DFT results

Within HSE06, LiRaF$_{3}$ (No. 194) is found to have a volume of 13.7 Å³ per atom.
CsCo$_{2}$Sb$_{2}$ (No. 139) (NM calculation) was studied in r²SCAN, where its density equals 6.39 g/cm³, its cohesive energy equals 3.14 eV/atom and its states at Fermi level equals 0.363 per eV per atom.
Within PBEsol, Ti2TaB4 (Pmm2) is found to have a resistivity at 300 K of 9.6 μΩ cm.
Within PBEsol, with HSE06's band energies, Mg$_{6}$SbPN$_{2}$ (No. 123) (carriers: electrons) is found to have an electron mobility from full matrix elements, along the best axis of 280 cm²/(V s), an electron mobility in the basal plane, where the crystal is tetragonal, trigonal or hexagonal of 280 cm²/(V s), an electron mobility along c, where the crystal is tetragonal, trigonal or hexagonal of 270 cm²/(V s), a weighted electron mobility, the mobility times the density-of-states mass to the power 3/2 of 88 cm²/(V s), a momentum relaxation time of electrons of 44 fs and a size of the Seebeck coefficient with 10¹⁸ electrons per cm³, by that model of 410 μV/K.
calcium hydride fluoride (No. 189) was studied in r²SCAN, where its net moment equals 0.00 μB per atom.
RbBiTi2O6 (Imm2) was studied in LDA, where its net moment equals 0.00 μB per atom.
Tl$_{2}$I$_{3}$Br (No. 107) was studied in r²SCAN, where its electronic permittivity equals 6.16.
AlTiO3 (Pnma) (species: O2) was studied in r²SCAN+U, where its energy given off on taking up O2 equals 8.32 eV per molecule and its mass that the first step takes up as O2 equals 3.3 %.
Within r²SCAN, TiMoRe$_{2}$ (No. 225) is found to have a width of the hyperbolic range of photon energy of 0.00 eV, a chroma C* of 2, a lightness L* of 80, a redness a* of 2, a yellowness b* of 0.00 and a least plasma energy over polarisations of 3.93 eV.
Ac$_{2}$MgSnO$_{6}$ (No. 14) was studied in r²SCAN, where its net moment equals 0.00 μB per atom.
Within r²SCAN, PbDyCuS$_{3}$ (No. 62) (temperature: 300) is found to have a lattice thermal conductivity in its best direction at 300 K by the Boltzmann equation in r2SCAN of 0.93 W/(m K), a mean lattice thermal conductivity with one isotope of each element at 300 K by the Boltzmann equation in r2SCAN of 0.62 W/(m K), a share of the heat-carrying phonons' scattering that is by four-phonon collisions at 300 K by the Boltzmann equation in r2SCAN of 27 % and a free path beyond which half of the heat is carried at 300 K by the Boltzmann equation in r2SCAN of 2.1 nm.
Sr$_{2}$Pt (No. 166) was studied in r²SCAN, where its share of sunlight that a flat surface absorbs equals 51 %, its plasmonic quality −ε1/ε2 at 633 nm equals 0.67, its reflectance at 633 nm equals 60 % and its transmittance of daylight through a film 10 nm thick equals 63 %.
RbAgTe (No. 129) was studied in r²SCAN+rVV10, where its energy of formation equals -0.72 eV per atom.
YAuSi (No. 187) was studied in r²SCAN, where its density equals 8.36 g/cm³, its energy above competing phases equals 8 meV/atom and its states at Fermi level equals 0.48 per eV per atom.
Within r²SCAN, UCoC2 (Amm2) is found to have a density of 10.96 g/cm³, an energy above competing phases of 25 meV/atom, a cohesive energy of 6.52 eV/atom and a states at Fermi level of 0.45 per eV per atom.
Within r²SCAN, RbZn(SO4)Cl (P21/c) is found to have a volume of 18.3 Å³ per atom. Measurements on it find a volume of 18.04 Å³/atom (diffraction).
Within r²SCAN, BaCuF (No. 166) is found to have a volume of 22.5 Å³ per atom.
Within PBE against the same mixture, YCoGa$_{2}$ (No. 63) (compare: mixture) is found to have an energy in PBE above the mixture of its competing phases of -36 meV per atom.
Within r²SCAN+rVV10, sodium trichloride (No. 62) is found to have a net moment of 0.00 μB per atom.
Within r²SCAN, Ni4P3S5 (R3) is found to have a largest atomic moment of 0.81 μB, a size of the spin polarisation at Fermi level of 28 % and a lead of parallel spins over the best other order of -28 meV per magnetic atom.
Within r²SCAN, ReAlSi (No. 63) is found to have a mean electron mass of 0.47 electron masses.
Within r²SCAN+rVV10, harmonic, NaCuTe (P-6m2) (element: Na) is found to have a root-mean-square displacement of Na along one axis at 298 K by r2SCAN with dispersion forces of 0.171 Å.
Within r²SCAN, Ag$_{2}$ZnSiO$_{4}$ (No. 134) is found to have a density of 5.56 g/cm³ and a cohesive energy of 4.48 eV/atom.
SrYbNi$_{2}$P$_{2}$ (No. 194) was studied in r²SCAN, where its volume equals 18.3 Å³ per atom.